Calculated properties

* cubic AlPt7 (Fm-3m, #225), under uniaxial strain of +2% in the [111] direction: DFT-LDA calculated energy gap 0.0 eV
* monoclinic CuNCO (P21/m, #11): TPSSh calculated energy gap 4.0 eV
* rhombohedral InScNa2Cl6 (R3, #146), +2.25% axial strain along [1-100] at fixed cross-section: r2SCAN meta-GGA calculated energy gap 2.9 eV
* orthorhombic Mo2Re2TaTi (Imm2, #44): DFT-LDA calculated energy gap 0.0 eV
* tetragonal RuGe2 (I4/mcm, #140): r2SCAN meta-GGA calculated energy gap 0.0 eV
* cubic PtMn3 (Pm-3m, #221), parallel (FM) spin order: r2SCAN meta-GGA calculated energy gap 0.0 eV; vs observed: PtMn3 (cubic L1_2, Pm-3m): band gap = 0 eV (metallic, no gap)
* Ti8CoZn3 (P4/mmm): r2SCAN meta-GGA calculated energy gap 0.0 eV
* Cr6Al2O (P-3m1): r2SCAN meta-GGA calculated energy gap 0.0 eV
* CrOCl, sheet, +1% uniaxial strain in its plane, at right angles to a shortest lattice vector, other dimensions held: HSE06 hybrid DFT calculated energy gap 3.4 eV
* Ba2CN2H2 (P-3m1): HSE06 hybrid DFT (remark: doubtful: two programs disagree under PBEsol) calculated energy gap 4.0 eV
* rhombohedral Sn7S5Se2 (R-3m, #166), at 4 gigapascals: r2SCAN-L calculated energy gap 0.0 eV
* monoclinic PtPdTi10 (C2/m, #12): HSE06 hybrid DFT calculated energy gap 0.0 eV
* Heusler MnCo2Si (Fm-3m), +1.6% biaxial strain in the (001) plane, other dimensions held: GGA-PBEsol calculated energy gap 0.0 eV; vs observed: unstrained MnCo2Si (full-Heusler, Fm-3m): band gap = 0 eV (metallic, no gap)
* cubic PtBa4 (Pm-3m, #221): HSE06 hybrid DFT calculated energy gap 0.0 eV
* monoclinic Ni8Pt2Mn (C2/m, #12): HSE06 hybrid DFT calculated energy gap 0.0 eV
* rhombohedral InRu4Nb3 (R-3m, #166): WC calculated energy gap 0.0 eV